{"formula": "(110)-oriented Ag2HgSnTe2S2 surface", "sg": "#5", "xc": "DFT (r2SCAN)", "remark": "perhaps lowered by a distortion", "surface energy [J/m2]": 0.22}
{"formula": "AgInSnS4", "sg": "#91", "xc": "DFT (r2SCAN)", "bulk modulus [GPa]": 71}
{"formula": "Co2As2O5", "sg": "#2", "xc": "r2SCAN+U", "bulk modulus [GPa]": 47}
{"formula": "In4Te3", "sg": "#58", "xc": "G0W0@r2SCAN", "electrons' onset of fast impact ionisation by G0W0 [eV]": 3.93, "calculated band gap by G0W0, as the ionisation rates use it [eV]": 0.57, "holes' onset of fast impact ionisation by G0W0 [eV]": 3.3, "lifetime of electrons 15 eV above the conduction bottom by G0W0 [fs]": 0.45, "lab value": "band gap 0.48 eV"}